InLiN2Zn (P-4m2)
functional: HSE
computed Eg (direct): 1.01 eV

lead sulfide (Cmcm)
functional: r2SCAN+rVV10
computed Eg (direct): 1.46 eV
observed: PbS (rocksalt, Fm-3m): smallest direct gap 0.41 eV (300 K)

sodium thiophosphate (I-43m)
functional: HSE
computed Eg (direct): 3.46 eV
D_calc: 2.20 g/cm³
decomposition energy (negative if stable): 6 meV atom⁻¹
observed: density 2.2 g/cm³ (cubic, approximate value); Na3PS4 (P-421c): band gap 4.05 eV (powder, UV-vis diffuse reflectance)

Br7Nb2Ti (I4/mmm)
functional: HSE
computed Eg (direct): 1.23 eV

As2Cs2GaK (Ibam)
functional: HSE
computed Eg (direct): 1.47 eV

AgCoS2 (R-3m)
functional: HSE
computed Eg (direct): 2.48 eV

Fr2GeH6 (Fm-3m)
functional: HSE
computed Eg (direct): 2.66 eV

InKSn2 (I-42d)
functional: HSE
computed Eg (direct): 0.81 eV

Ra4CuO5 (Immm)
functional: r2SCAN+rVV10
computed Eg (direct): 0.98 eV

Cs2Ta3I5Cl4 (C2/m)
functional: HSE
computed Eg (direct): 1.91 eV
computed SOC-corrected band gap: 1.78 eV

lithium tungstate (P2/c)
functional: HSE
computed Eg (direct): 5.00 eV
computed SOC-corrected band gap: 4.89 eV
D_calc: 5.84 g/cm³
decomposition energy (negative if stable): 102 meV atom⁻¹
observed: Li2WO4 (R-3): optical gap 3.5 eV (indirect-transition Tauc fit, Kubelka-Munk Tauc plot)

CsHfMnSbTe2 (Cmcm)
functional: HSE
computed Eg (direct): 0.31 eV

cesium germanium iodide (R3m)
functional: GGA-PBE
computed Eg (direct): 1.09 eV
observed: band gap 1.6 eV

IrSnTa (F-43m)
functional: GGA-PBE
computed Eg (direct): 1.54 eV
observed: smallest direct gap 2.4 eV (powder, diffuse reflectance)

CsCl-type cesium iodide
functional: HSE
computed Eg (direct): 4.81 eV
D_calc: 4.30 g/cm³
decomposition energy (negative if stable): 27 meV atom⁻¹
observed: band gap 6.1 eV (CsCl type), density 4.51 g/cm³ (298 K, unactivated)

barium tellurite (P2_1/m)
functional: HSE
computed Eg (direct): 3.91 eV
observed: smallest direct gap 3.8 eV (powder, diffuse reflectance)

antimony selenoiodide (Pnma)
functional: HSE
computed Eg (direct): 2.01 eV

Na2CN2 (Fdd2)
functional: r2SCAN+rVV10
computed Eg (direct): 3.39 eV

FeIrNaO6Sr (R3)
functional: PBE0
computed Eg (direct): 2.40 eV
D_calc: 6.53 g/cm³

BaBeF4 (I41/a)
functional: HSE
computed Eg (direct): 9.92 eV

RbBi3O4Br2 (Amm2)
functional: r2SCANh
computed Eg (direct): 3.70 eV
D_calc: 7.17 g/cm³
decomposition energy (negative if stable): 20 meV atom⁻¹

NiS4SeTa2 (Cmcm)
functional: HSE
computed Eg (direct): 0.10 eV

Rb3NaBe2F8 (P-3m1)
functional: GGA-PBE
computed Eg (direct): 6.65 eV

inverse perovskite lithium barium fluoride
functional: r2SCAN+rVV10
computed Eg (direct): 7.37 eV
observed: band gap 9.8 eV